Computed values

Crystal  Symmetry  System  Functional  Remark  Result  experiment
NdAlO3 (neodymium aluminum oxide)  R-3c, #167  -  hybrid DFT (HSE06)  4f levels left out  theoretical Eg 5.7 eV  -
ordered AlSb0.5As0.5  P-4m2, #115  -  r2SCAN+rVV10  -  mean atomic volume 26 Å³ per atom  -
Zr7N8  P-1  (-212) surface  DFT (PBEsol)  -  E_vac − EF 2.6 eV  -
Sn2Nb  P6_222, #180  (11-21) slab  RPBE  -  RPBE adsorption energy of N -0.95 eV  -
Co7W  P-6m2, #187  carbon interstitial  DFT (r2SCAN)  -  binding energy (BE) of one additional C atom -0.83 eV; ΔV on adding one C atom 8.6 Å^3; change in the cell's net magnetic moment due to a single carbon interstitial 1.55 Bohr magnetons  -
AlZr3N  Cmcm, #63  (130) slab  DFT (r2SCAN)  -  meta-GGA (r2SCAN) adsorption energy for *H -1.323 eV  -
GaZnAgTe3  Cm, #8  -  r2SCAN+rVV10  no self-trapped carrier was found  hole self-trapping energy 0.00 eV  -
BeZn3Se4  I-42m, #121  -  DFT (r2SCAN)  -  ρ_calc 5.10 g cm⁻³; E_hull (compound itself excluded from the hull) 9 meV/atom; E_coh 3.15 eV/atom  -
Nb8SrO14  Pbam, #55  -  DFT (PBEsol)  -  ρ_calc 6.29 g cm⁻³; E_hull (compound itself excluded from the hull) -22 meV/atom  -
Al10Mn3  P6_3/mmc, #194  -  DFT (r2SCAN)  -  mean atomic volume 15 Å³ per atom  -
Ga7Zn16Ag8LuS32  I-42m, #121  -  r2SCANh  -  mean atomic volume 21 Å³ per atom  -
CuY2RbS4  Cmcm, #63  -  r2SCAN+rVV10  -  magnetic moment per atom 0.0 μB per atom  -
W2Zn2Na2O9  P-3c1, #165  -  hybrid DFT (HSE06)  -  theoretical Eg 4.3 eV  -
CuPd5Mg2  Pbam, #55  (201) slab  RPBE  on (201), next to Mg and Pd  dissociative chemisorption energy of H2 with fragments on neighbouring sites at the RPBE level -0.50 eV  -
SnPtCa  Pnma, #62  (100) slab  DFT (r2SCAN)  -  E_vac − EF 2.7 eV  -
Ba5Sb2O2  Ima2  (100) surface  DFT (r2SCAN)  -  specific surface energy 0.4 J/m²  -
SrAl3Si  I4mm  -  DFT (r2SCAN)  -  magnetic moment per atom 0.0 μB per atom  -
Mn2Sb2O7  Fd-3m  -  DFT (r2SCAN)  -  magnetic moment per atom 0.0 μB per atom  -
hcp scandium  -  (10-10) slab  DFT (r2SCAN)  -  E_vac − EF 3.5 eV  Sc (P63/mmc): work function = 3.5 eV
Sn15Cu48Ru  Fmm2, #42  -  DFT (r2SCAN)  -  B0 125 GPa  -
Ge3TeSe2  C2/m, #12  start: HSE06  GW (G₀W₀@HSE06)  -  theoretical Eg 0.3 eV  -
RbCOF3  P21/c  -  r2SCAN+rVV10  -  formation energy per atom -2.2 eV/atom  -
InPS4  I-4, #82  -  QSGW with the vertex  -  Eg (QSGW with vertex corrections) 4.07 eV; lowest direct QP bandgap (QSGW incl. vertex correction) 4.28 eV  band gap = 3.44 eV
wurtz-stannite CdLi2SiS4  -  -  DFT (r2SCAN)  -  formation energy per atom -1.1 eV/atom  -